1. 24R-silicon carbide (space group R3m, no. 160): PBEsol computed band gap 1.61 eV; vs experimental value: band gap 2.73 eV (24R, indirect, exciton energy gap (exciton binding energy not added), low temperature, optical absorption and luminescence)
2. CdHgSeTe (space group P3m1, no. 156): r²SCAN lowest optical phonon at the zone centre (negative if imaginary) 21.43 cm⁻¹
3. NbWTe4, sheet: WC (remark: doubtful: it includes the strain energy of another functional's geometry) energy of formation -0.19 eV/atom
4. CoGeNiSi (space group Pmn2₁, no. 31): SevenNet-l3i5 (machine-learned potential) bulk modulus 166 GPa
5. Ge2TiSbTe5 (space group P3m1), -3% uniaxial strain along [11-20]: rev-vdW-DF2 lattice constant a 4.138 Å, lattice constant c 17.23 Å, density 6.312 g/cm³, mean distance to the nearest neighbour 2.862 Å, shortest distance from Te to its first shell of neighbours 2.819 Å, longest distance from Te to its first shell of neighbours 3.137 Å
6. HfO₄V (space group P4̄m2, no. 115): MACE-MPA-0+D3(BJ) (machine-learned potential) lowest optical phonon at the zone centre (negative if imaginary) -161.6 cm⁻¹
7. HfS₂Se₂Sn (space group P3m1, no. 156): PBE (remark: doubtful: it includes the strain energy of another functional's geometry) energy of formation -0.89 eV/atom
8. Al₈S₃Se₃Te₂ (space group Cm, no. 8), -0.75% biaxial strain in the (100) plane: LDA computed smallest direct gap 1.153 eV
9. La2ScAlO6 (space group I4/m), +0.8% biaxial strain in the (001) plane: r²SCAN energy relative to the unstrained cell 1.354 meV/atom, mean in-plane stress, positive in tension 2.534 GPa
10. Mo₂S₈VW (space group P3m1, no. 156): PBE+D3(BJ) density 5.529 g/cm³, mean distance to the nearest neighbour 2.386 Å, lattice constant a 3.148 Å, lattice constant c 23.91 Å, mean distance from the V site to its 6 nearest neighbours 2.344 Å
11. Zn2SSe (space group P-4m2): WC mean electron mass 0.12 m_e
12. AlInN₂ (space group P3m1, no. 156), +1% biaxial strain in the (10-10) plane: LDA volume 12.8 Å³/atom
13. Au₃PdSn (space group P3m1, no. 156), -2.25% biaxial strain in the (0001) plane: PBE density of states within about 0.2 eV of the Fermi level 0.444 states/eV per atom, energy relative to the unstrained cell 8.208 meV/atom, mean in-plane stress, positive in tension -2.835 GPa
14. In2NAs (space group P3m1), -1.5% biaxial strain in the (0001) plane: PBE strain normal to the (0001) plane 1.093 %
15. zinc-blende GaSb (space group F-43m), -4.5% biaxial strain in the (111) plane: RPBE lowest optical phonon at the zone centre (negative if imaginary) 217.4 cm⁻¹
16. CoHf₂Ni₂Si₄ (space group Imm2, no. 44), at 6 GPa: PBE lattice constant a 3.931 Å, lattice constant b 6.817 Å, lattice constant c 9.535 Å, density 8.392 g/cm³, mean distance to the nearest neighbour 2.393 Å, shortest distance from Ni to its first shell of neighbours 2.331 Å
17. Cd2ZnTe3 (space group Imm2), +1.5% uniaxial strain along [001]: optB86b-vdW energy relative to the unstrained cell 0.548 meV/atom, uniaxial stress, positive in tension 0.405 GPa
18. rock-salt potassium iodide, -1.5% uniaxial strain along [110]: PBEsol volume 42.9 Å³/atom; vs experimental value: unstrained KI (Fm-3m): volume 43.78 Å³/atom (diffraction)
19. CrO₂Pd (space group C2/m, no. 12), +2% biaxial strain in the (001) plane, other dimensions held: PBEsol computed band gap 0.00 eV; vs experimental value: unstrained CrO2Pd (R-3m): band gap 0 eV (a metal, no gap)
20. C₂SiZr (space group P3m1, no. 156): r²SCAN volume 13.3 Å³/atom
21. Sb₂SeTe₂, two-dimensional structure, -0.5% biaxial strain in its plane: HSE06@PBE ionization energy 5.11 eV
22. Hf₂Se₈SnZr, two-dimensional structure, -0.5% biaxial strain in its plane: PBEsol energy relative to the unstrained cell 0.557 meV/atom, mean in-plane stress, positive in tension -0.404 N/m
23. tetragonal perovskite SRO (space group I4/mcm, no. 140), +1% biaxial strain in the (001) plane: r²SCAN net moment 0.40 μB/atom; vs experimental value: unstrained SrRuO3 (orthorhombic distorted perovskite (GdFeO3 type), Pnma): saturation moment per atom 0.28 μB (high-field magnetization)
24. RhGe (rhodium germanide) (space group Pm3̄m, no. 221), +4.5% shear strain between [110] and [001]: PBE density of states within about 0.2 eV of the Fermi level 1.194 states/eV per atom, mean Fermi velocity 3.357 10⁵ m/s, energy relative to the unstrained cell 3.300 meV/atom, shear stress 1.687 GPa
25. Ga₂GeTe₄ (space group R3̄m, no. 166): HSE06 computed band gap 0.00 eV
26. AlGaN2 (space group R-3m): PBE mean electron mass 0.32 m_e
27. F₂LuSe₂Y (space group R3̄m, no. 166), +1.6% biaxial strain in the (0001) plane, other dimensions held: PBE mean distance to the nearest neighbour 2.606 Å, shortest distance from F to its first shell of neighbours 2.385 Å, longest distance from F to its first shell of neighbours 2.436 Å
28. CeNiSn (space group P63/mmc): PBEsol lattice constant a 4.441 Å, lattice constant c 7.406 Å, density 8.335 g/cm³, mean distance to the nearest neighbour 2.764 Å, shortest distance from Sn to another atom 2.564 Å
29. AlGa₂O₆Sc (space group Cm, no. 8): HSE06 computed band gap 4.42 eV
30. Al₃As₂Sb (space group P3m1, no. 156): PBEsol+D3(BJ) (remark: doubtful) mean electron mass 0.10 m_e
31. IrO2 (space group Pa-3): vdW-DF-C09 longitudinal speed of sound in a polycrystal 6.419 km/s, transverse speed of sound in a polycrystal 3.404 km/s, elastic Debye temperature 532.8 K
32. Ba₂HfO₆Pb (space group P4/mmm, no. 123), +1% biaxial strain in the (001) plane: PBE volume 15.8 Å³/atom